First-principles data

r2SCAN meta-GGA run on LaCuOTe (P4/nmm) finished: static dielectric constant = 19.3
r2SCAN meta-GGA run on alpha-germanium monosulfide finished: static dielectric constant = 15.1; vs experiment: static permittivity = 25.1 (along c)
r2SCAN meta-GGA run on orthorhombic CsCuHfS₃ (Cmcm) finished: static dielectric constant = 28.8
r2SCAN meta-GGA run on trigonal magnesium arsenide finished: static dielectric constant = 22.3